Calculated properties

CaFe12 [I4/mmm] by DFT-r2SCAN → net magnetic moment 2.40 μB/atom
EuCo2Ni2B4 [P-4] by DFT-PBE → largest atomic moment 6.52 μB, magnetisation 0.01 T, size of the spin polarisation at Fermi level 4 %, lead of parallel spins over the best other order -1 meV per magnetic atom
TiSbI3Br4 [P6_3mc] by DFT-HSE06 → calculated least direct gap 2.39 eV
MoS2 [P31m] by DFT-PBE → net magnetic moment 0.00 μB/atom
Bi2AsS2 [C2/m] by DFT-HSE06 → calculated least direct gap 0.60 eV
Cu2Sb [Fm-3m] by r2SCAN+rVV10 → volume 17.9 Å³/atom; vs experimental value: Cu2Sb (P4/nmm): volume 16.28 Å³/atom (diffraction)
Na3BO3 [P2_1/m] by DFT-HSE06 → calculated band gap 3.93 eV
RbCaI3 [Pnma] by r2SCAN+rVV10 → volume 40.8 Å³/atom
CrSBr [P42/mmc] by DFT-PBE → net magnetic moment 0.00 μB/atom; vs experimental value: CrSBr (orthorhombic layered van der Waals, Pmmn): saturation moment per atom 0.9167 μB (single crystal, in a saturating field, magnetization)
ordered Na0.25Li0.75Cl [Pm-3m] by DFT-PBE → density 2.05 g/cm³, energy above competing phases 51 meV/atom, cohesive energy 3.27 eV/atom
PbFCl-type CaBrF [P4/nmm] by DFT-HSE06 → net magnetic moment 0.00 μB/atom
Cs4CoS4 [P-421c] by DFT-r2SCAN → net magnetic moment 0.00 μB/atom
MnO [P42/mnm], transition: Néel by r2SCAN+U fit to orders → Curie-Weiss temperature by the fit to orders -780 K; vs experimental value: MnO (fcc, Fm-3m): Curie-Weiss temperature -610 K
SrLaCuH6 [P3m1] by r2SCANh → formation energy -0.48 eV/atom
TlTaF6 [R-3] by DFT-HSE06 → net magnetic moment 0.00 μB/atom
KTlMnCl6 [Pc] by r2SCAN+rVV10 → calculated least direct gap 0.78 eV